Simulation summary

Compound	Symmetry	Functional	Remark	Result	experimental value
HoPr₂Rb₃Te₆	C2/m, no. 12	r2SCAN+rVV10 shifted to the HSE06 gap	4f levels left out	calculated optical absorption onset relative to E_g 0.76 eV; lowest photon energy with direct absorption coefficient α_dir ≥ 10 μm⁻¹ 2.80 eV; optical absorption coefficient for vertical transitions at a wavelength of 589 nm 0.00 per μm; ideal PCE at 0.5 μm absorber thickness (direct transitions only) 6.3 %	-
Ga₂Co₄Y₂La	C2/m, no. 12	r2SCAN	-	magnetic moment per atom 0.6 μB/atom	-
RhPdZn6	Fmmm	r2SCAN	-	rhodium electric field gradient (V_zz) 3.65 ×10²¹ V/m²; rhodium electric field gradient (EFG) asymmetry parameter 0.99; palladium electric field gradient (V_zz) -7.14 ×10²¹ V/m²; palladium electric field gradient (EFG) asymmetry parameter 0.16; absolute value of the nuclear quadrupole coupling constant of palladium 114 MHz; highest Pd NQR frequency 34.0 MHz	-
FeGeF₆	P1̄, no. 2	r2SCAN+U	-	electron DOS mass m_de 0.60 m_0; effective DOS N_c (T = 300 K) 1.2e+19 per cm³; separation between the lowest conduction band and the next one of the same spin 0.61 eV; valence band DOS mass 25 m_0; hole effective density of states (Nv) at 300 K 3.1e+21 per cm³; valence-band separation E_v1 − E_v2 within the VBM spin channel 1.98 eV	-
SnK₃Se₃	P2₁/c, no. 14	r2SCAN+rVV10 shifted to the HSE06 gap	-	static refractive index n(0) 2.14; high-frequency relative permittivity 4.56; n(589 nm) 2.32; long-wavelength refractive-index anisotropy 0.056; birefringence at 589 nm 0.052; lowest photon energy with direct absorption coefficient α_dir ≥ 1 μm⁻¹ 2.59 eV	-
Co₆Mn₅Si	Immm, no. 71	r2SCAN	-	Mn 3d contribution to N(E_F) in states per eV per Mn atom 0.51; Co 3d contribution to N(E_F) in states per eV per Co atom 0.46; Si 3p contribution to N(E_F) in states per eV per Si atom 0.10	-
Ni₃Ce	P6₃/mmc, no. 194	r2SCAN	-	V/N 14 Å3/atom	volume = 14.67 Å³/atom (diffraction)
Fe4O5F3	P-1	r2SCAN+U	-	electron occupation of the 3d subshell per iron atom 5.6; Fe 3d-band center vs. VBM (occupied states) -5.85 eV; electron occupation of the 2p subshell per oxygen atom 5.1; O 2p-band center vs. VBM (occupied states) -2.68 eV; electron occupation of the 2p subshell per fluorine atom 5.7; F 2p-band center vs. VBM (occupied states) -4.81 eV	-
SrAl₂Cm₂O₇	I4/mmm, no. 139	r2SCAN	-	absolute value of the nuclear quadrupole coupling constant of aluminum 4.96 MHz; highest Al NQR frequency 1.49 MHz	-
Co₂Ti₃Si₃	Cmcm, no. 63	r2SCAN	-	magnetic moment per atom 0.0 μB/atom	-
Cu₂Co₁₅Y₂	R3̄m, no. 166	r2SCAN	-	yttrium electric field gradient (V_zz) 4.34 ×10²¹ V/m²; yttrium electric field gradient (EFG) asymmetry parameter 0.00; copper electric field gradient (V_zz) 1.62 ×10²¹ V/m²; copper electric field gradient (EFG) asymmetry parameter 0.00; absolute value of the nuclear quadrupole coupling constant of copper 8.59 MHz; highest Cu NQR frequency 4.30 MHz	-
CaGeO₃ wollastonite	P1̄, no. 2	r2SCAN+SOC	-	spin-splitting energy ΔE (VB) 0.00 meV; valence-band spin-splitting constant 0.00 eV Å; CB spin splitting 0.00 meV; conduction-band spin-splitting coefficient α 0.00 eV Å	-